DFT results

formula & space group & system & functional & remark & result & measured \\
\hline
ordered Ta$_{0.2}$Nb$_{0.8}$P & P$\bar{6}$m2, hexagonal & +2% biaxial strain in the (0001) plane & DFT (PBEsol) & - & strain perpendicular to the (0001) plane -1.598 % & - \\
Al$_{2}$O$_{3}$ (aluminum oxide) & R3m, rhombohedral & - & revPBE & - & theoretical smallest direct gap 4.141 eV & Al2O3 (α, R-3c): band gap = 8.8 eV (direct) \\
ordered In$_{0.5}$Ga$_{0.5}$Te & - & two-dimensional (2D) nanosheet & PET-OMAD-S+D3(BJ) (machine-learned potential) & - & softest optical mode frequency at q = 0 (negative if unstable) 32.37 cm⁻¹ & - \\
ZnSiAs$_{2}$ & P3m1, trigonal & - & DFT (PBE) & - & volume 22.8 Å3/atom & - \\
K$_{2}$PbSnCl$_{6}$ (potassium lead tin chloride) & P4/mmm, tetragonal & - & MACE-MPA-0 (machine-learned potential) & - & softest optical mode frequency at q = 0 (negative if unstable) -46.31 cm⁻¹ & - \\
PtSi$_{5}$C$_{5}$Sn & P3m1, trigonal & - & DFT (PBEsol) & doubtful: the gap is so narrow that the bands may be crossed or inverted & theoretical smallest direct gap 0.183 eV & - \\
Hf$_{2}$ZrCN$_{2}$ & Imm2, orthorhombic & -1% biaxial strain in the (001) plane & DFT-LDA & - & lattice constant a 3.170 Å; lattice parameter b 4.474 Å; cell length c 9.681 Å; theoretical density 11.81 g/cm³; mean nearest-neighbor separation 2.231 Å; minimum first-shell distance around Zr 2.237 Å & - \\
TaW$_{3}$C$_{2}$N$_{2}$ & Pmm2, orthorhombic & +1% biaxial strain in the (001) plane & DFT (PBEsol) & - & DOS within ~0.2 eV of E$_{F}$ 0.217 states/eV per atom; strain energy 5.633 meV per atom; average of the two in-plane principal stresses (tension taken as positive) 8.829 GPa & - \\
δ-MoN & P6$_{3}$mc, hexagonal & +2% biaxial strain in the (0001) plane, other dimensions held & DFT (PBE) & - & DOS within ~0.4 eV of E$_{F}$ 0.396 states/eV per atom & - \\
Sr-In-Bi compound SrInBi & P6$_{3}$/mmc, hexagonal & on the lattice of SrAgBi & DFT (PBEsol) & - & DOS within ~0.2 eV of E$_{F}$ 0.582 states/eV per atom & - \\
ordered GaSe$_{0.75}$S$_{0.25}$ & P3m1, trigonal & - & SevenNet-l3i5+D3(BJ) (machine-learned potential) & - & volume 23.9 Å3/atom & - \\
ordered Mg$_{0.5}$Cd$_{0.5}$Ga$_{2}$O$_{4}$ & F$\bar{4}$3m, cubic & +2% uniaxial strain along [110], other dimensions held & DFT (PBEsol) & doubtful & hole eff. mass (directional harmonic avg.) 2.901 m_0 & - \\
Fe$_{3}$Ni$_{3}$AlSb (iron nickel aluminum antimonide) & Amm2, orthorhombic & +0.75% biaxial strain in the (001) plane & DFT (PBEsol) & - & lattice constant a 4.151 Å; lattice parameter b 5.160 Å; cell length c 9.043 Å; theoretical density 8.443 g/cm³; mean nearest-neighbor separation 2.478 Å; minimum first-shell distance around Al 2.537 Å & - \\
GeSb2S4 & - & sheet & r2SCAN meta-GGA & doubtful & CBM depth below vacuum 5.85 eV & - \\
KCo$_{4}$F$_{13}$ (potassium cobalt fluoride) & I$\bar{4}$, tetragonal & - & r2SCAN meta-GGA & - & net magnetization 0.00 μB per atom & - \\
tetragonal PbTiO$_{3}$ & P4mm, tetragonal & -1.2% biaxial strain in the (100) plane & DFT (PBE) & - & volume 13.8 Å3/atom & unstrained PbTiO3 (P4mm): volume = 12.62 Å³/atom (298 K, diffraction) \\
Ti$_{4}$V$_{4}$CN$_{7}$ & Amm2, orthorhombic & - & MACE-MPA-0 (machine-learned potential) & - & incompressibility 264 GPa & - \\
ordered Ba$_{0.5}$Sr$_{0.5}$TiO$_{3}$ & P4/mmm, tetragonal & - & DFT (PBE) & - & theoretical density 5.481 g/cm³; mean nearest-neighbor separation 2.144 Å; lattice constant a 3.982 Å; cell length c 7.961 Å; Ti-site bond length averaged over the 6 nearest neighbours 1.991 Å & - \\
NiMnSSe & R3m, rhombohedral & - & DFT (PBEsol) & - & DOS within ~0.4 eV of E$_{F}$ 0.599 states/eV per atom; highest spin magnetic moment among all atomic sites 3.230 μB & - \\
Mg$_{2}$ZrSiO$_{6}$ & R3, rhombohedral & - & MACE-MPA-0 (machine-learned potential) & - & softest optical mode frequency at q = 0 (negative if unstable) 193.3 cm⁻¹ & - \\
ordered MnGa$_{0.5}$Al$_{0.5}$Ge & P4mm, tetragonal & -0.8% biaxial strain in the (110) plane & DFT (PBEsol) & - & lattice constant a 3.872 Å; cell length c 5.746 Å; theoretical density 6.782 g/cm³; mean nearest-neighbor separation 2.491 Å; minimum first-shell distance around Ge 2.485 Å; longest Ge bond length in the first coordination shell 2.759 Å & - \\
W-Mo compound W$_{4}$Mo$_{3}$ & Fmmm, orthorhombic & -0.5% biaxial strain in the (001) plane & DFT (PBEsol) & - & longest Mo bond length in the first coordination shell 2.725 Å; strain perpendicular to the (001) plane 0.427 % & - \\
W-Mn compound WMn & Cmmm, orthorhombic & - & PW91 & doubtful: it includes the strain energy of another functional's geometry & formation energy per atom 0.13 eV atom⁻¹ & - \\
ZrSn2S2Se4 & P3m1 & - & DFT-LDA & - & theoretical smallest direct gap 0.710 eV & - \\
ordered Cd$_{0.5}$Hg$_{0.5}$S$_{0.5}$Se$_{0.5}$ & R3m, rhombohedral & -4.5% biaxial strain in the (0001) plane & HSE06 hybrid DFT & - & theoretical smallest direct gap 0.716 eV & - \\
CoO (cobalt oxide) & P6$_{3}$/mmc, hexagonal & - & PET-OMat-S (machine-learned potential) & doubtful: it relaxed to a cell whose proportions differ from the given one's by over 8% & volume 9.9 Å3/atom & CoO (Fm-3m): volume = 9.65 Å³/atom (diffraction) \\
Ca-Al compound CaAl$_{2}$ & I4/mmm, tetragonal & on the lattice of CaMg2 & DFT (PBEsol) & - & DOS within ~0.2 eV of E$_{F}$ 0.492 states/eV per atom & - \\
PbCuPF & P4/mmm, tetragonal & - & r2SCAN meta-GGA & - & Debye temperature Θ$_{D}$ from the average sound velocity 266.1 K & - \\
rocksalt TiN & - & -1.2% uniaxial strain along [111] & SevenNet-0 (machine-learned potential) & - & strain energy 1.102 meV per atom; stress along the uniaxial loading direction (positive for tension) -3.037 GPa & - \\
chalcopyrite CdSiAs$_{2}$ & I$\bar{4}$2d, tetragonal & - & DFT (PBEsol) & - & volume 23.8 Å3/atom & - \\
La-Pb compound LaPb$_{3}$ & Pm$\bar{3}$m, cubic & - & DFT-LDA & doubtful & mean Fermi velocity ⟨v$_{F}$⟩ 5.098 10⁵ m/s & - \\
CuNiSeTe & R3m, rhombohedral & at 4 GPa & r2SCAN meta-GGA & - & DOS within ~0.2 eV of E$_{F}$ 0.534 states/eV per atom; mean Fermi velocity ⟨v$_{F}$⟩ 5.699 10⁵ m/s & - \\